| formula | symmetry | system | observed | functional | result |
|---|---|---|---|---|---|
| Si₄C₃Ge | P4̄m2, tetragonal | substitutional P on the C site (P(C)) (site 2 of 2), 1 in 12 | - | DFT (PBEsol) | lattice constant a 3.248 Å; lattice constant c 9.699 Å; mean distance from the doped site to its 4 nearest neighbours 2.220 Å; change in volume per atom 3.607 % |
| ordered PbSe₀.₅Te₀.₅ | R3̄m, rhombohedral | - | - | DFT (PBEsol) | lattice constant a 4.435 Å; lattice constant c 21.69 Å; density 8.373 g/cm³; mean distance to the nearest neighbour 3.101 Å; mean distance from Se to its 6 nearest neighbours 3.066 Å |
| rock-salt thorium mononitride | Fm3̄m, cubic | - | a = 5.16 Å (NaCl type) | r2SCAN meta-GGA | lattice constant a 5.169 Å |
| FeCoO₄ | - | substitutional Cu on the Fe site (Cu(Fe)) in a sheet, 1 in 6 | - | DFT-LDA | lattice constant a 2.766 Å; lattice constant b 4.783 Å; height between the outermost atoms 1.894 Å; mean distance from the doped site to its 6 nearest neighbours 1.888 Å; change in area per atom 0.825 % |
| Hf2TiC3 | Immm | - | - | DFT (PBEsol) | lattice constant a 3.194 Å; lattice constant b 4.524 Å; lattice constant c 9.569 Å; density 10.59 g/cm³; mean distance to the nearest neighbour 2.236 Å; shortest distance between two atoms 2.219 Å |
| SrCaSi | Pnma, orthorhombic | - | a = 8.108, b = 4.944, c = 9.17 Å (diffraction, on the paper's own axes) | r2SCAN meta-GGA | lattice constant a 8.100 Å; lattice constant b 4.939 Å; lattice constant c 9.105 Å |
| ordered Ge₁.₅Si₁.₅N₄ | Pm, monoclinic | - | - | DFT-LDA | lattice constant a 7.797 Å; lattice constant b 2.987 Å; lattice constant c 7.822 Å |
| Hf2Zr2C3N | R3m | - | - | DFT (PBEsol) | lattice constant a 3.265 Å; lattice constant c 31.93 Å |
| GaAlPSb | R3m, rhombohedral | substitutional C on the P site (C(P)), 1 in 7 | - | DFT (PBEsol) | lattice constant a 4.009 Å; lattice constant c 20.24 Å; mean distance from the doped site to its 4 nearest neighbours 2.044 Å; change in volume per atom -4.090 % |
| ordered MgTe₀.₂₅Se₀.₇₅ | P4̄3m, cubic | - | - | r2SCAN meta-GGA | lattice constant a 6.068 Å |
| ScSbSe₂Te | R3m, rhombohedral | substitutional I on the Se site (I(Se)) (6-fold site), 1 in 14 | - | PBE+D3(BJ) | lattice constant a 3.998 Å; lattice constant c 28.76 Å; mean distance from the doped site to its 6 nearest neighbours 3.143 Å; change in volume per atom 1.213 % |
| CdHgSeTe | P3m1, trigonal | substitutional In on the Cd site (In(Cd)), 1 in 9 | - | r2SCAN meta-GGA | lattice constant a 4.529 Å; lattice constant c 7.346 Å; mean distance from the doped site to its 4 nearest neighbours 2.759 Å; change in volume per atom 0.790 % |
| Al2Ga2AsPSb2 | Pm | Si substituting for Al (next to 1 As and 3 Sb), 25% Si | - | DFT (PBE) | lattice constant a 7.253 Å; lattice constant b 4.183 Å; lattice constant c 7.280 Å; mean distance from the doped site to its 4 nearest neighbours 2.566 Å; change in volume per atom -0.146 % |
| M'-yttrium tantalate | P2/c, monoclinic | - | a = 5.109, c = 5.296 Å (powder, synchrotron X-ray diffraction, on the paper's own axes) | DFT (PBEsol) | lattice constant a 5.105 Å; lattice constant b 5.422 Å; lattice constant c 5.287 Å; β of the conventional cell 96.73 ° |
| Zr2TiMoSi8 | P2 | - | - | DFT (PBE) | lattice constant a 6.082 Å; lattice constant b 4.916 Å; lattice constant c 6.103 Å; density 5.017 g/cm³; mean distance to the nearest neighbour 2.564 Å; β of the conventional cell 92.07 ° |
| LaY₃O₆ | P3m1, trigonal | - | - | r2SCAN meta-GGA | lattice constant a 3.730 Å; lattice constant c 11.83 Å; density 5.841 g/cm³; mean distance to the nearest neighbour 2.312 Å; shortest distance between two atoms 2.218 Å |
| sodium hexafluoroarsenate | Fm3̄m, cubic | - | - | DFT (PBEsol) | lattice constant a 8.109 Å; density 2.640 g/cm³; mean distance to the nearest neighbour 1.827 Å; shortest distance between two atoms 1.760 Å |
| In2GaAlN4 | Pm | Cd substituting for Al, 1 in 4 | - | DFT (PBE) | lattice constant a 5.560 Å; lattice constant b 3.403 Å; lattice constant c 5.886 Å; mean distance from the doped site to its 4 nearest neighbours 2.289 Å; change in volume per atom 2.543 % |
| TaSiC₂ | P3m1, trigonal | substitutional P on the C site (P(C)) (next to 3 Si and 1 Ta), 5.56% P | - | DFT (PBEsol) | lattice constant a 3.215 Å; lattice constant c 5.566 Å; mean distance from the doped site to its 4 nearest neighbours 2.301 Å; change in volume per atom 2.165 % |
| Mg₂InAl₃O₈ | R3̄m, rhombohedral | - | - | DFT (PBEsol) | lattice constant a 5.813 Å; lattice constant c 14.84 Å |
| TiNbGe₂Si₂ | C2, monoclinic | - | - | DFT (PBEsol) | lattice constant a 4.880 Å; lattice constant b 8.414 Å; lattice constant c 4.977 Å; β of the conventional cell 119.2 ° |
| TiMo2RuN2 | Imm2 | - | - | DFT (PBEsol) | lattice constant a 4.173 Å; lattice constant b 4.179 Å; lattice constant c 7.939 Å; density 8.847 g/cm³; mean distance to the nearest neighbour 2.057 Å; shortest distance between two atoms 2.009 Å |
| Ga2Al2SiO8 | C2/m | - | - | DFT (PBEsol) | lattice constant a 12.00 Å; lattice constant b 2.894 Å; lattice constant c 9.187 Å; density 4.491 g/cm³; mean distance to the nearest neighbour 1.816 Å; β of the conventional cell 125.9 ° |
| InCr₃O₄Cl₄ | - | 2D sheet | - | DFT (PBE) | lattice constant a 3.910 Å; lattice constant b 6.653 Å; mean distance to the nearest neighbour 2.142 Å; height between the outermost atoms 5.278 Å; mean distance from Cr to its 4 nearest neighbours 2.023 Å |
| Au2PdSn3 | P-3m1 | - | - | DFT (PBEsol) | lattice constant a 4.207 Å; lattice constant c 16.75 Å |
| Ag₂In₃ | P3̄m1, trigonal | - | - | DFT (PBE) | lattice constant a 4.798 Å; lattice constant c 6.022 Å; density 7.747 g/cm³; mean distance to the nearest neighbour 2.922 Å; shortest distance between two atoms 2.917 Å |
| ordered Ge₀.₃Si₀.₇ | Cm, monoclinic | substitutional C on the Ge site (C(Ge)) (site 2 of 2), 1 in 9 | - | DFT (PBE) | lattice constant a 6.681 Å; lattice constant b 19.31 Å; lattice constant c 3.861 Å; mean distance from the doped site to its 4 nearest neighbours 2.007 Å; change in volume per atom -4.578 % |
| NbSi₃C₄ | P3m1, trigonal | - | - | DFT (PBE) | lattice constant a 3.149 Å; lattice constant c 10.67 Å |
| WP | P-6m2 | - | WP (MnP type, Pnma): density 12.06 g/cm³ (direct density measurement) | DFT (PBEsol) | lattice constant a 3.214 Å; lattice constant c 3.192 Å; density 12.49 g/cm³; mean distance to the nearest neighbour 2.448 Å; shortest distance between two atoms 2.448 Å |
| InGaAlN3 | Cm | S substituting for N (next to 3 Ga and 3 In), under +1.5% of biaxial strain in the (11-20) plane, 16.7% S | - | DFT (PBE) | lattice constant a 5.408 Å; lattice constant b 3.224 Å; lattice constant c 7.723 Å; mean distance from the doped site to its 6 nearest neighbours 2.520 Å; change in volume per atom 5.583 % |
| Sr₃Nb₂TiO₉ | P3̄m1, trigonal | - | - | DFT (PBEsol) | lattice constant a 5.625 Å; lattice constant c 6.896 Å |
| CdSnF₆ | R3̄, rhombohedral | - | a = 5.37, c = 14.47 Å (diffraction) | DFT (PBE) | lattice constant a 5.562 Å; lattice constant c 14.78 Å |